DFT results

Within DFT-PBE, SrPbPI in Pmm2 (remark: doubtful: the gap is so narrow that the bands may be crossed or inverted) is found to have a computed minimum direct band gap of 1.095 eV.
Within DFT-r2SCAN, MgZn3O4 in Pmm2 (+1.6% uniaxial strain along [100], other dimensions held) is found to have a computed minimum direct band gap of 1.698 eV. When MgZn3O4 (alloy, P63mc) is measured, the band gap is 3.83 eV (film, optical absorption).